DFT results

1. KBi2 [Fd-3m], +3.6% (001) biaxial strain: rSCAN (remark: doubtful) mean density of states in a window of roughly ±0.2 eV centred on EF 0.578 states/eV per atom
2. MgCrF5 [C2/c]: PBE+U net magnetic moment μ 0.43 μB/atom
3. MnFePtCo5 [Pmmm]: SevenNet-0 (machine-learned potential) (remark: without LO-TO splitting) highest-frequency Γ mode without LO–TO splitting 214 cm⁻¹
4. HfTiV2O8 [Cmm2]: AM05 net magnetic moment μ 0.17 μB/atom
5. Hf2Zr2C3N [R3m]: LDA (VWN) mean density of states in a window of roughly ±0.2 eV centred on EF 0.163 states/eV per atom
6. γ-TiH [P42/mmc], +2.4% (001) biaxial strain, out-of-plane dimension fixed: MACE-MPA-0 (machine-learned potential) energy difference ΔE with respect to the unstrained lattice 9.439 meV atom⁻¹, mean biaxial stress (tension positive) 6.091 GPa
7. In2O3 [Fdd2]: DFT-PBE (remark: doubtful) mean NN distance 2.127 Å, unit-cell parameter a 10.49 Å, ⟨d⟩ from the In site to its 4 NNs 2.188 Å
8. ordered Ge1.5Si1.5N4 [R3], +0.75% (0001) biaxial strain: DFT (LDA) calculated bandgap 3.36 eV
9. ordered Ta0.25Nb0.75 [Pm-3n]: MACE-MPA-0 (machine-learned potential) bulk modulus K 183 GPa
10. K5AgSe3 [P-62m], -1.5% biaxial strain in the (0001) plane: PET-OMat-S (machine-learned potential) energy difference ΔE with respect to the unstrained lattice 2.758 meV atom⁻¹, mean biaxial stress (tension positive) -0.821 GPa
11. InSbTe3 [Cm], pressure: 0.5 GPa: PBE+D3 cell volume per atom 38.1 Å3/atom
12. cuprite (Cu2O), +2.4% (001) biaxial strain: CHGNet 0.3.0 (machine-learned potential) cell volume per atom 13.1 Å3/atom [lab value: unstrained Cu2O (Pn-3m): volume 12.97 Å³/atom (diffraction)]